DFT results

ordered CdSi0.5Ge0.5O3 (R3, No. 146) by PBE => formation energy -1.7 eV/atom
MgScLuO4 (Aem2, No. 39), under an applied pressure of 6 GPa by PBE0 => calculated smallest direct gap 6.192 eV
NbW2MoSe8 (Pmm2, No. 25), [001] axis strained uniaxially by +1% by LDA (remark: doubtful: the average over energy may be far from the value at the Fermi level itself, and can even change the other way) => density of states within about 0.4 eV of the Fermi level 0.269 states/eV per atom
ordered W0.5Mo0.5N (Cc, No. 9), -3% (001) biaxial strain by MACE-MPA-0 (machine-learned potential) (remark: doubtful) => volume 9 Å³/atom
PtSeTe (P3m1, No. 156), under an applied pressure of 1 GPa by r²SCAN+rVV10 (remark: without LO-TO splitting) => highest zone-center phonon frequency 195 cm-1
Zn2SbBr (R-3m, No. 166), lattice parameters set to Zn2AsBr values by r2SCAN => mean distance to the nearest neighbour 2.694 Å, mean distance from the Sb site to its 6 nearest neighbours 2.648 Å
TiO2 (P3121), +1% uniaxial strain along [0001] by LDA => mean electron effective mass 1.16 m_e; vs experimental value: unstrained TiO2 (anatase, I41/amd): electron mass 1 m_e (single crystal)
BaPd2PSb (P4mm, No. 99), lattice parameters set to BaPd2PAs values by PBEsol => mean distance to the nearest neighbour 2.659 Å, mean distance from the Sb site to its 5 nearest neighbours 2.696 Å
TlGaBi2 (P-4m2, No. 115), lattice parameters set to InGaBi2 values by TPSS => mean Fermi velocity 6.540 10⁵ m/s
ordered NbZr0.5Ti0.5O4 (Pmm2, No. 25) by MACE-MPA-0 (machine-learned potential) => lowest optical phonon at the zone centre (negative if imaginary) -155.2 cm⁻¹
Na2V3Cl8 (R-3m, No. 166) by SevenNet-0 (machine-learned potential) (remark: not the ground state) => formation energy -1.4 eV/atom
ZrTa2N3 (P-3m1, No. 164) by PET-OMAD-S (machine-learned potential) => volume 11 Å³/atom
Ba2ZrGeO6 (Amm2, No. 38) by MACE-MPA-0 (machine-learned potential) (remark: without LO-TO splitting) => highest zone-center phonon frequency 692 cm-1
ZrI4 (P2/c, No. 13) by PBE+D3(BJ) => volume 40 Å³/atom
SrBi2O6 (P-31m, No. 162) by PBEsol (remark: doubtful) => calculated band gap 1.4 eV; vs experimental value: optical gap 2.0 eV (diffuse reflectance)
scheelite-type CaMoO4 (I41/a), -1% biaxial strain in the (001) plane by r2SCAN => strain normal to the (001) plane 0.784 %
MgCd2ZnO4 (P3m1) by PBE (remark: without LO-TO splitting) => highest zone-center phonon frequency 576 cm-1
Cd2LaTaN4 (I-4m2, No. 119), under an applied pressure of 3 GPa by PBEsol => calculated band gap 0.0 eV
Pb3HfZr2O9 (Cmmm, No. 65) by LDA (remark: doubtful) => hole mass (harmonic mean over directions) 0.465 m_e
Li2MgPb (P63/mmc) by PBE => formation energy -0.2 eV/atom
CdHg3S3Se (Amm2) by PBE => shear modulus (Hill average) 15.47 GPa, Young's modulus (Hill average) 41.96 GPa, Poisson's ratio (Hill average) 0.356, longitudinal speed of sound in a polycrystal 3.216 km/s, transverse speed of sound in a polycrystal 1.520 km/s, elastic Debye temperature 168.6 K
ordered Sn1.5Ge0.5C (I-4m2, No. 119), [110] axis strained uniaxially by +0.75% by RPBE => volume 21 Å³/atom
HfPtS2Se2 (Pm, No. 6), shear strain of +1.5% between the [010] and [100] directions by PBE+D3(BJ) => lowest optical phonon at the zone centre (negative if imaginary) 75.17 cm⁻¹
ordered Zr0.5Ti0.5Si2 (Amm2, No. 38), -3.6% (100) biaxial strain by LDA => volume 14 Å³/atom
wurtzite LiBr by PBE (remark: without LO-TO splitting) => highest zone-center phonon frequency 323 cm-1; vs experimental value: LiBr (Fm-3m): highest zone-centre phonon 171 cm⁻¹ (film, 295 K, far-infrared transmission minimum)
layered LiCoO2 (R-3m, No. 166), (11-20) plane strained biaxially by -1.5%, remaining dimensions unchanged by BLYP => lowest optical phonon at the zone centre (negative if imaginary) 244.5 cm⁻¹
TaRuRhCo (Pmmm, No. 47), under an applied pressure of 5 GPa by PBE => lattice constant a 3.754 Å, lattice constant b 3.794 Å, lattice constant c 3.835 Å, density 13.49 g/cm³, mean distance to the nearest neighbour 2.669 Å, shortest distance from Ta to its first shell of neighbours 2.669 Å
Cs3TaO8 (I-42m) by LDA => calculated smallest direct gap 3.388 eV
In2Ga2Sb3P (R3m), +1% biaxial strain in the (0001) plane by PBE => strain normal to the (0001) plane -0.493 %
CoBr2, 2D slab by r2SCAN => ionization energy 6.7 eV
ordered In0.5Al0.5P0.75Sb0.25 (Cmm2, No. 35) by PBEsol => formation energy -0.3 eV/atom
HfPtGe (P-62m, No. 189), under an applied pressure of 2 GPa by PBEsol => volume 16 Å³/atom